TaCu (P6̄m2); r2SCAN; volume: 15.3 Å³ per atom
HfTiNbWN₄ (P2/m); PET-OMat-S (machine-learned potential); lowest optical phonon at the zone centre (negative if imaginary): -197.2 cm⁻¹
WMoSe₃Te (P3m1); PBE+D3(BJ); computed smallest direct gap: 1.337 eV
K2SbNbO6 (Pmm2); MACE-MPA-0 (machine-learned potential); volume: 13.2 Å³ per atom
InGa₂As₂Bi (P3m1); PET-OMAD-S (machine-learned potential) (remark: without LO-TO splitting); highest zone-center phonon: 241 cm⁻¹
rock-salt gallium telluride; optB88-vdW; volume: 26.9 Å³ per atom; vs measured: GaTe (C2/m): volume 29.94 Å³/atom (diffraction)
Ge₂NI, two-dimensional structure; PW91; computed smallest direct gap: 1.030 eV
SiGe (Pmma), (100)-plane biaxial strain: -1.2%; PBEsol; computed smallest direct gap: 0.286 eV
CoAg₂Cu₅ (P3m1); LDA; density of states within about 0.2 eV of the Fermi level: 0.541 states/eV per atom; spin polarisation near the Fermi level: -42.51 %; largest spin moment on one atom: 1.762 μB
Sc3Ta3Cd2 (P-4m2), +2% biaxial strain in the (100) plane; PET-OMat-S (machine-learned potential); volume: 20.5 Å³ per atom
CrHI (P6₃/mmc), lattice fixed to that of VHI; PBE; mean distance to the nearest neighbour: 2.115 Å; mean distance from the Cr site to its 2 nearest neighbours: 1.787 Å
face-centered cubic gold; revTPSS; elastic constant C44: 45.37 GPa; vs measured: C44 42 GPa (fcc, 298 K)
CdZnSe₂ (P3m1); r2SCAN; hole mass (harmonic mean over directions): 0.368 m_e
KH (Fm-3m); GW (G0W0 from PBE); computed band gap: 6.10 eV
In2PAs (Pca21); PBE+D3; volume: 25.4 Å³ per atom
Co₃NiSi₈ (Cmmm), uniaxially strained by +3% along [100]; revPBE; computed band gap: 0.00 eV